First-principles data

baddeleyite TiO2 was studied in LDA, where its computed minimum direct energy gap equals 2.176 eV. Experimentally, TiO2 (anatase, I41/amd) has a smallest direct gap of 3.5 eV.
Within PBE, Cu5S3Se2 (space group No. 160) is found to have a density of 5.015 g/cm³, an average nearest-neighbor distance of 2.275 Å, a unit-cell parameter a of 3.720 Å, a c-axis lattice parameter of 47.40 Å and a mean distance d_avg of the 4 nearest atoms from the Cu site of 2.313 Å.
Within SevenNet-0 (machine-learned potential), TiHfPb2O6 (space group No. 99) (remark: without LO-TO splitting) is found to have a highest optical phonon frequency at Γ of 737 cm^-1.
Within PBE, GaInNAs (space group No. 156) is found to have an E_f of 0.17 eV/atom.
Within LDA+SOC, ThAl2 (space group P6/mmm) (+1.2% uniaxial strain along [0001]) is found to have a computed electronic band gap of 0.00 eV.
CaBaHf2O6 (space group Amm2) was studied in PBEsol, where its average electron effective mass equals 0.60 m_e.
MnCl2 (space group C2/m) was studied in rev-vdW-DF2, where its largest atomic spin magnetic moment equals 4.401 Bohr magnetons.
Within HSE06, MnNaH3 (space group No. 221) (biaxial ε∥ = -1.5%, (111) plane) (remark: not the ground state) is found to have a largest atomic spin magnetic moment of 4.177 Bohr magnetons.
MgSnGe2N4 (space group No. 8) was studied in PBEsol, where its mh* (harmonic average over directions) equals 0.801 m_e.
Within PBE, Nb3HfO8 (space group No. 47) is found to have a density of states N(E) averaged over approximately EF ± 0.4 eV of 0.447 states/eV per atom.
Cu2Pt2Co (space group No. 160) (uniaxially strained by -3% along [11-20]) was studied in PBEsol, where its density of states N(E) averaged over approximately EF ± 0.2 eV equals 0.759 states/eV per atom, its near-EF spin polarization equals -53.18 %, its largest atomic spin magnetic moment equals 1.772 Bohr magnetons, its strain energy per atom equals 11.89 meV/atom and its tension-positive uniaxial stress equals -10.46 GPa.
WVRb2O6 (space group No. 123) was studied in r2SCAN, where its largest atomic spin magnetic moment equals 1.170 Bohr magnetons.
Within PBE, PbSi2N4 (space group No. 122) is found to have a second-order elastic constant C33 of 180.7 GPa, a second-order elastic constant C44 of 120.3 GPa, a Poisson's ratio νH in the Hill approximation of 0.294, an isotropic aggregate VP of 6.637 km s⁻¹, a polycrystalline shear wave velocity of 3.582 km s⁻¹ and a θD^el of 519.1 K.
Li3Ag3I5Br (space group P3m1) was studied in LDA, where its E_f equals -1.04 eV/atom.
Within PBE+D3(BJ), ZrPbO2Br2 (space group No. 99) is found to have a volume per atom of 20.5 A^3/atom.
Within HSE06@PBE, KSbS2 (space group No. 15) (sheared by +2.25% between the [001] and [010] axes) is found to have a computed minimum direct energy gap of 2.329 eV. Experiment gives unstrained KSbS2 (C2/c) a band gap of 1.67 eV (polycrystal, 300 K, database entry flagged as not calculated).
Within PBE, Cr3SiO8 (space group Pmmm) (+0.8% uniaxial strain along [001]) is found to have a density of states N(E) averaged over approximately EF ± 0.4 eV of 0.319 states/eV per atom, a near-EF spin polarization of 99.40 %, a largest atomic spin magnetic moment of 1.769 Bohr magnetons, a strain energy per atom of 0.764 meV/atom and a tension-positive uniaxial stress of 3.453 GPa.
Within LDA, a 2D sheet of Bi2BaTe4 is found to have a computed minimum direct energy gap of 1.367 eV.
Within PBE0@PBE, ZnCdS2 (space group No. 8) (sheared by +3.6% between the [100] and [010] axes) is found to have a computed electronic band gap of 3.24 eV.
A 2D sheet of InS (-2.4% uniaxial strain along the shortest lattice vector) was studied in HSE06, where its computed electronic band gap equals 2.99 eV.
Within MACE-MPA-0 (machine-learned potential), AlCuLa4O8 (space group No. 12) (biaxial ε∥ = +2.4%, (010) plane) is found to have a volume per atom of 14.3 A^3/atom.
ReMo2WS8 (space group No. 25) was studied in PBE+D3(BJ), where its longest center-to-vertex distance in the S coordination polyhedron equals 2.439 Å.
SnAl2SrO6 (space group No. 121) (at a pressure of 4 GPa) was studied in PBEsol, where its computed minimum direct energy gap equals 0.953 eV.
Within LAK, TlCuO2 (space group No. 166) (at a pressure of 6 GPa) is found to have a magnetic moment of 0.47 μ_B/atom.